Calculated properties

Compound & Space group & System & Functional & Remark & Atomic volume [Å³/atom] & measured \\
\hline
ZnCoTe2 & P-4m2 & - & rVV10 & - & 26.1 & - \\
Pb4 S1 Se2 Te1 & C2/m, monoclinic & +0.75% equibiaxial strain in (001) & GFN1-xTB (tight binding) & - & 26.2 & - \\
Ag1 La2 O1 P2 & C2/m, monoclinic & - & DFT (PBEsol) & - & 20.3 & - \\
Li5 O4 Sb1 & C2/m, monoclinic & - & r2SCAN meta-GGA & - & 11.0 & - \\
Al3 Co2 Ni3 & Amm2, orthorhombic & at 5 gigapascals & SevenNet-0 (machine-learned potential) & doubtful: it relaxed to a cell whose proportions differ from the given one's by over 8% & 11.3 & - \\
Cd2 Fe1 Pt3 & P4/mmm, tetragonal & - & SOGGA & - & 15.4 & - \\
Ag1 Au5 Co1 & R3m, rhombohedral & (0001)-layered antiferromagnetic order & r2SCAN meta-GGA & - & 16.8 & - \\
hexagonal La$_{2}$O$_{2}$S & - & +1.5% equibiaxial strain in (0001) & r2SCAN meta-GGA & - & 20.1 & unstrained La2O2S (P-3m1): volume = 19.70 Å³/atom (diffraction) \\
Ir1 Mn4 Rh1 Si2 & P$\bar{4}$m2, tetragonal & - & PET-OMat-S (machine-learned potential) & - & 12.3 & - \\
Mo3Ti2Se7Te3 & P3m1 & - & r2SCAN+rVV10 & - & 22.6 & - \\
Cu1 F4 Pt1 & Immm, orthorhombic & -1.5% [100] uniaxial strain & DFT (PBEsol) & - & 12.9 & - \\
Nb1 Ni3 & P2$_{1}$/m, monoclinic & - & MACE-MPA-0 (machine-learned potential) & - & 12.5 & Nb1 Ni3 (Pmmn): volume = 12.44 Å³/atom (diffraction) \\
Cl1 Cr1 S1 & P3m1, trigonal & at 4 gigapascals & rev-vdW-DF2 & - & 17.6 & - \\
Al2 As3 In1 & Imm2, orthorhombic & +2% [001] uniaxial strain & DFT-LDA & - & 24.1 & - \\
Hf1 Mo2 N2 Ti1 & Pm, monoclinic & - & DFT-LDA & - & 12.3 & - \\
Cr2 Hf1 S8 Zr2 & C2/m, monoclinic & - & r2SCAN meta-GGA & doubtful & 21.1 & - \\
Ti4InPbN2 & P-6m2 & -3.6% biaxial strain in the (0001) plane & r2SCAN meta-GGA & - & 14.3 & - \\
Al2 Co3 W1 & P4/mmm, tetragonal & - & MACE-MPA-0 (machine-learned potential) & - & 12.0 & - \\
C1 Si4 Sn1 & P3m1, trigonal & -2% equibiaxial strain in (0001) & rev-vdW-DF2 & - & 17.6 & - \\
Na2 O6 Se1 Zr1 & R$\bar{3}$, rhombohedral & -2% equibiaxial strain in (0001) & PET-OMat-S (machine-learned potential) & - & 11.2 & - \\
Hf3 Mg1 N4 & Pm$\bar{3}$m, cubic & - & PET-OMat-S (machine-learned potential) & - & 11.4 & - \\
C1 Hf1 N4 Nb4 & R3m, rhombohedral & - & MACE-MPA-0 (machine-learned potential) & - & 11.3 & - \\
Cd3 Mg1 Te4 & I$\bar{4}$2m, tetragonal & -0.75% equibiaxial strain in (110) & PET-OMat-S (machine-learned potential) & - & 35.6 & - \\
Ca2MgTe3 & Immm & - & DFT (PBEsol) & - & 29.5 & - \\